Within DFT (PBE), Hf₂ZrSiO₈ in Cm, No. 8 (remark: doubtful) is found to have a harmonic mean of the directional hole effective masses of 3.443 m0.
Within DFT (PBE), SnGe₃Si₂N₈ in Pm, No. 6 (+1% equibiaxial strain in (010)) is found to have a strain energy per atom of 2.795 meV/atom and a mean in-plane stress (negative in compression) of 3.729 GPa.
Ba₆In₂NF in Fm3̄m, No. 225 (-3.6% [001] uniaxial strain, lateral dimensions fixed) was studied in PET-MAD-S 1.6 (machine-learned potential), where its strain energy per atom equals 8.719 meV/atom and its stress along the uniaxial loading direction (positive for tension) equals -2.386 GPa.
Sc₃BSn in Pm3̄m, No. 221 (in the Sc₃BPb lattice) was studied in DFT (PBE) (remark: without LO-TO splitting), where its top zone-centre optical mode equals 465 cm-1.
ordered HgSe₀.₅Te₀.₅ in R3̄m, No. 166 was studied in DFT (PBEsol), where its crystallographic density Dx equals 10.08 g/cm³, its average nearest-neighbor distance equals 2.898 Å, its a-axis length equals 4.130 Å, its lattice constant c equals 20.34 Å and its ⟨d⟩ from the Hg site to its 6 NNs equals 2.926 Å.
GaPO4 in I-4 (+3.6% uniaxial strain along [110], other dimensions held) was studied in HSE06@PBE, where its calculated electronic band gap equals 6.74 eV. When unstrained GaPO4 (P3121) is measured, the band gap is 7.1 eV.
Within DFT (PBE), δ-niobium mononitride (in the HfN lattice) is found to have a D(E) averaged from about 0.2 eV below to about 0.2 eV above EF of 0.564 states/eV per atom, an average band velocity magnitude at EF of 7.477 10⁵ m/s, an isotropic shear modulus μ (Hill approximation) of 96.62 GPa, a VRH Young's modulus of 252.2 GPa, a single-crystal elastic constant C11 of 430.1 GPa and a single-crystal elastic constant C12 of 108.3 GPa. When unstrained NbN (Fm-3m) is measured, the shear modulus is 165 GPa (Voigt average of elastic constants measured by neutron scattering), the Young's modulus is 400 GPa (sound velocity), the C11 is 608 GPa (295 K, neutron scattering) and the C12 is 134 GPa (295 K, neutron scattering).
orthorhombic tridymite (SiO2) in C2221 (+0.8% uniaxial strain along [100]) was studied in DFT (PBE), where its cell volume per atom equals 15.9 Å³ per atom. Measurements on unstrained SiO2 (C2221) find a volume of 15.08 Å³/atom (diffraction).